Computed values

Compound; Symmetry; System; Functional; Remark; Result; measured
LuIn2; No. 191; -; DFT-r2SCAN; -; bulk modulus 68 GPa; -
YZrFe2CGe2; No. 8; -; PET-OMat-S (machine-learned potential); -; lowest optical phonon at the zone centre (negative if imaginary) 114.5 cm⁻¹; -
UNi4Sn; No. 216; -; MACE-MPA-0 (machine-learned potential); -; formation energy -0.22 eV/atom; -
SrTa2O6; No. 123; ε_biax = -1% in the (001) plane; DFT-HSE06; -; strain normal to the (001) plane 0.579 %; -
CrRh2Te4; No. 12; ε_biax = -1% in the (100) plane; DFT-PBEsol; -; "longest distance from Rh to its first shell of neighbours 2.798 Å; strain normal to the (100) plane 1.034 %"; -
VCr2AlB4; No. 47; -; SevenNet-l3i5 (machine-learned potential); -; formation energy -0.60 eV/atom; -
MoTa2SnSe8; No. 10; -; r2SCAN+rVV10; -; volume 23.1 Å³/atom; -
YAg2Ga2; No. 139; under 10 GPa pressure; DFT-HSE06; -; computed band gap 0.00 eV; -
A15 Ta3Au; -; ε_biax = -3% in the (111) plane; DFT-HSE06; -; computed band gap 0.00 eV; unstrained Ta3Au (A15, Pm-3n): band gap = 0 eV (a metal, no gap)
Al6MoO12; No. 148; -; DFT-PBEsol; -; volume 9.1 Å³/atom; -
α-Ta2C; -; -; DFT (LDA); -; density of states within about 0.2 eV of the Fermi level 0.249 states/eV per atom; -
Nb2MoNi; No. 225; -; PET-OMat-S (machine-learned potential); -; bulk modulus 183 GPa; -
C4H9Cl2F3O3PSSb; No. 14; -; r2SCAN+D3(BJ)-ATM; doubtful: the cell isn't fully relaxed; volume 13.4 Å³/atom; volume = 13.84 Å³/atom (193 K, diffraction)
Ni2AuCuIn8; No. 89; -; r2SCAN+SOC; -; density of states within about 0.4 eV of the Fermi level 0.404 states/eV per atom; -
Cr5Ir; No. 123; under 2 GPa pressure; PBEsol+DMFT; -; "largest lasting moment of a d shell in the paramagnet 0.402 μB; largest instantaneous moment of a d shell 2.015 μB; mass enhancement of the quasiparticles 1.301"; -
Hf2Sn2SSe7; No. 156; -; r2SCAN+rVV10; -; hole mass (harmonic mean over directions) 0.315 m_e; -